Computed values

rSCAN predicts that MgZnSe$_{2}$ (space group P3m1) has an electron band mass of 0.17 m₀. BLYP gives Cs$_{2}$BrI (space group P4/mmm) an electron band mass of 0.37 m₀. DFT (PBEsol) gives Sr$_{2}$HfTiO$_{6}$ (space group P4/mmm) (uniaxially strained by -1.5% along [100]) an electron band mass of 0.60 m₀. RPBE predicts that SrMgBr4 (space group P4/mmm) has an electron band mass of 0.34 m₀. r2SCAN+D3(BJ)-ATM gives CaZnO$_{2}$ (space group R3m) (R3m site ordering, fraction of unlike pairs = 38%) an electron band mass of 0.42 m₀. DFT-LDA predicts that Sr$_{2}$HfZrO$_{6}$ (space group I4/m) (biaxially strained by -1.5% in the (001) plane) has an electron band mass of 0.67 m₀. DFT (PBEsol) predicts that BaSrHf2O6 (space group Fm-3m) has an electron band mass of 0.46 m₀. DFT (PBEsol) predicts that Ta$_{3}$VO$_{10}$ (space group Amm2) (remark: doubtful: the cell's symmetry or starting geometry may have kept it from a lower structure) has an electron band mass of 1.27 m₀. DFT (PBE) predicts that gamma-tritin tetranitride has an electron band mass of 0.09 m₀. r2SCAN meta-GGA predicts that MgZn$_{6}$O$_{7}$ (space group C2/m) (uniaxially strained by +1.2% along [010]) has an electron band mass of 0.23 m₀. DFT (PBEsol) predicts that GeSi$_{4}$ (space group R3m) (biaxially strained by +2% in the (10$\bar{1}$0) plane) (remark: doubtful: the gap is so narrow that the bands may be inverted) has an electron band mass of 0.26 m₀. GLLB-SC predicts that ZnSc$_{2}$SiO$_{6}$ (space group I4/m) has an electron band mass of 1.44 m₀. DFT (PBE) predicts that a two-dimensional structure of Zr$_{3}$Se$_{5}$S has an electron band mass of 0.39 m₀. DFT-LDA predicts that Ga4Se3S (space group Pm) (remark: doubtful) has an electron band mass of 0.13 m₀. DFT (PBEsol) predicts that Ba$_{2}$SrTi$_{3}$O$_{9}$ (space group Cmmm) (biaxially strained by +1.5% in the (001) plane) has an electron band mass of 0.58 m₀. Measurements on unstrained Si (Fd-3m) find an electron mass of 0.26 mₑ (a conductivity mass). r2SCAN meta-GGA predicts that hexagonal diamond elemental silicon (uniaxially strained by +1.6% along [0001]) has an electron band mass of 0.27 m₀. DFT (PBEsol) predicts that InGaAlN3 (space group P3m1) has an electron band mass of 0.14 m₀. DFT (PBE) predicts that GeSi$_{4}$C$_{5}$ (space group Cm) (8 GPa) (remark: doubtful) has an electron band mass of 0.30 m₀. DFT (PBEsol) predicts that Sc$_{2}$AlN$_{3}$ (space group Imm2) (in the In$_{2}$AlN$_{3}$ lattice) has an electron band mass of 0.91 m₀. GFN1-xTB (tight binding) predicts that GaB$_{4}$P$_{5}$ (space group Cm) (+2.4% biaxial strain in (001), no Poisson relaxation) has an electron band mass of 0.08 m₀. DFT (PBE) predicts that hafnium(IV) silicate (space group C2) has an electron band mass of 0.65 m₀. r2SCAN+SOC gives BaCaTi$_{2}$O$_{6}$ (space group Fm$\bar{3}$m) (biaxially strained by -0.75% in the (111) plane) (remark: doubtful: the result may have an error that comes from the set-up or the analysis) an electron band mass of 0.61 m₀. DFT (PBEsol) predicts that InGaAlP$_{3}$ (space group P6$_{3}$mc) (remark: doubtful) has an electron band mass of 0.13 m₀. DFT (PBEsol) predicts that B$_{2}$Al$_{3}$P$_{4}$As (space group R3m) (remark: doubtful: the gap is so narrow that the bands may be inverted) has an electron band mass of 0.34 m₀. DFT-LDA gives In$_{2}$AlN$_{3}$ (space group P$\bar{3}$m1) (8 GPa) an electron band mass of 0.28 m₀. PBE+D3(BJ) predicts that gallium monosulfide (space group P6$_{3}$mc) has an electron band mass of 0.49 m₀. DFT (PBE) predicts that ZrSi$_{2}$O$_{6}$ (space group C222) (biaxially strained by +4.5% in the (001) plane) has an electron band mass of 0.76 m₀. As measured, unstrained InP (F-43m) has an electron mass of 0.077 m_e (at Γ). DFT (PBEsol) gives indium monophosphide (biaxially strained by +2.4% in the (001) plane) an electron band mass of 0.04 m₀. r2SCAN meta-GGA predicts that Sc$_{3}$In$_{2}$N$_{5}$ (space group Immm) (remark: doubtful) has an electron band mass of 0.51 m₀. DFT (PBE) gives a sheet of GeSb2Te4 (+1% biaxial strain in its plane) (remark: doubtful: the gap is so narrow that the bands may be inverted) an electron band mass of 0.09 m₀. rSCAN gives ScAlN$_{2}$ (space group R$\bar{3}$m) an electron band mass of 0.38 m₀. In experiments on unstrained SnO2 (P42/mnm), the electron mass is 0.3 m_e (density-of-states). DFT (PBEsol) predicts that anatase-type SnO2 (space group I41/amd) (+1.2% biaxial strain in the (001) plane) has an electron band mass of 0.22 m₀.